Calculated properties

AlGaO$_{3}$ (11$\bar{2}$0) [No. 161], 7.4 Å thick film / HSE06@PBE / electron affinity 4.59 eV
NaH [Fm-3m], neutral H vacancy, 32-atom cell, H-rich / PBE (remark: doubtful: it includes the strain energy of another functional's geometry) / formation energy 1.14 eV
HgCdSTe [No. 156], point defect $\mathrm{Te_{S}}$[0], relative to the pure elements, supercell of 36 atoms / PET-OMat-S+D3(BJ) (machine-learned potential) / formation energy 0.20 eV
filled skutterudite Ru$_{4}$LaP$_{12}$, point defect $\mathrm{Co_{Ru}}$, on 1 of 8 sublattice sites / vdW-DF-C09 (remark: doubtful: it includes the strain energy of another functional's geometry) / substitution energy -0.19 eV
SnZnAsSb [No. 160] / r2SCAN / density of states within about 0.4 eV of the Fermi level 0.043 states/eV per atom
Li$_{3}$Hg (110) [No. 225], 6.9 Å thick film / PET-OMAD-S (machine-learned potential) / surface energy 0.59 J/m²
InLiO [P4/mmm], (110) surface, 4.1 Å film / LDA / mean distance to the nearest neighbour 2.098 Å / distance between the film's outermost nuclei 2.333 Å / shortest distance between two atoms 2.040 Å
Th2S3-type titanium(III) oxide / PBE (remark: doubtful: it includes the strain energy of another functional's geometry) / formation energy -2.83 eV per atom; vs measured: Ti2O3 (R-3c): formation enthalpy -1520.8 kJ/mol (298 K)
SbTaSe$_{4}$ [No. 8], two-dimensional (2D) nanosheet, 1L nanosheet / LDA / density of states within about 0.2 eV of the Fermi level 0.282 states/eV per atom
HfBaN$_{2}$ [No. 160] / PBEsol / volume 19.4 Å³ per atom
NaCl-type lanthanum arsenide / SevenNet-0 (machine-learned potential) / volume 29.5 Å³ per atom; vs measured: volume 29.09 Å³/atom (diffraction)
Hf$_{2}$Se$_{3}$S [No. 8] / PBE+D3(BJ) / mean distance from S to its 3 nearest neighbours 2.541 Å / mean distance from Se to its 3 nearest neighbours 2.669 Å